First-principles data

| Compound | Space group | Case | Theory | Mean atomic volume [A^3/atom] | lab value |
|---|---|---|---|---|---|
| tetragonal W$_2$Be | I4/mcm | spin-restricted | r2SCAN | 13 | - |
| KAg7Al8O16 | P1 | - | r2SCANh | 13 | - |
| stannite-type Cu$_2$ZnGeSe$_4$ | - | - | r2SCAN | 22 | volume = 21.73 Å³/atom (diffraction) |
| tetragonal La$_2$HgSb$_4$ | P$\bar{4}$m2 | - | r2SCAN+rVV10 | 30 | - |
| rhombohedral GeTe | - | - | r2SCANh | 28 | GeTe (Fm-3m): volume = 27.16 Å³/atom (diffraction) |
| orthorhombic Sn$_{24}$O$_{47}$ | Amm2 | spin-restricted | r2SCAN | 12 | - |
| Bi7InSb8O32 | C2 | - | r2SCAN | 13 | - |
| monoclinic NaAlTe$_3$ | P2$_1$/c | - | r2SCAN+rVV10 | 34 | - |
| triclinic Pd$_{13}$Sn$_2$ | P$\bar{1}$ | - | r2SCAN+rVV10 | 15 | - |
| monoclinic Ca$_6$Si$_2$O | P2$_1$/c | - | r2SCAN | 25 | - |
| orthorhombic LaS$_3$ | Cmcm | - | r2SCAN+D4 | 22 | - |
| tetragonal Ba$_{24}$TiSn$_7$O$_{40}$ | I$\bar{4}$m2 | - | HSE06 | 18 | - |
| tetragonal BiSc$_2$O$_2$ | I4/mmm | - | PBEsol | 17 | - |
| Ho2O2Se | P-3m1 | - | optB86b-vdW | 17 | volume = 16.98 Å³/atom (diffraction) |
| tetragonal Sr$_4$Ca$_{11}$VO$_{16}$ | I4/mmm | - | r2SCAN0 | 14 | - |
| monoclinic Cs$_7$NaPd$_4$I$_{24}$ | Cm | - | HSEsol | 40 | - |
| Mg5NbRh6 | P-3m1 | - | r2SCAN | 15 | - |
| monoclinic Eu$_2$Zn$_2$As$_3$ | C2/m | - | r2SCAN+rVV10 | 22 | volume = 23.24 Å³/atom (173 K, diffraction) |
| tetragonal Ba$_3$In$_2$O$_6$ | I4/mmm | - | r2SCAN | 17 | volume = 17.29 Å³/atom (diffraction) |
| L12 TiZn$_3$ | - | - | r2SCAN | 15 | volume = 15.20 Å³/atom (diffraction) |
| wurtzite CdS | P63mc | - | HSE06+D3 | 25 | volume = 25.12 Å³/atom (diffraction) |
| hexagonal Ni$_7$B$_3$ | P6$_3$mc | - | revTPSS | 9 | - |
| tetragonal LiZr$_3$In$_4$ | P4/mmm | - | r2SCAN+rVV10 | 21 | - |
| tetragonal Fe$_5$Ni$_6$Ge | P4/mmm | - | r2SCAN | 11 | - |
| orthorhombic Te$_2$SO$_7$ | Pmn2$_1$ | - | r2SCAN+D4 | 14 | volume = 14.33 Å³/atom (diffraction) |
| LiGaGe2Se6 | Cc | - | r2SCAN | 27 | - |
| orthorhombic DyRhCu | Imma | - | r2SCAN | 17 | - |
| Ge2BSb | I-42d | - | r2SCAN | 20 | - |
| tetragonal Ta$_2$N | P4/nmm | - | r2SCAN | 13 | - |
| rhombohedral BaPb$_2$H$_2$(CO$_3$)$_2$ | R$\bar{3}$m | - | r2SCAN+rVV10 | 14 | - |
| orthorhombic Cs$_2$Ag$_2$ZrTe$_4$ | C222 | - | HSE06 | 38 | volume = 35.74 Å³/atom (diffraction) |
| cubic MgO | Fm$\bar{3}$m | - | r2SCANh | 9 | volume = 9.35 Å³/atom (300 K, diffraction) |